Q: What does r²SCAN give for trigonal Ac2O3 (P-3m1) (-3% (0001) biaxial strain)?
A: The electron effective mass is 0.33 electron masses.

Task: estimate the r²SCAN result for YSc6InN8 (C2/m) (+2% biaxial strain in the (001) plane).
Answer: volume 12.4 Å³ per atom

Q: What does GGA-PBEsol give for YSc2GaN4 (Cm) (on the lattice of YSc2InN4)?
A: The calculated smallest direct gap is 1.340 eV.

Q: What does GFN1-xTB (tight binding) give for body-centered cubic Sn?
A: The volume is 19.7 Å³ per atom.
Measurements on Sn (I41/amd) find a volume of 27.06 Å³/atom (298 K, diffraction).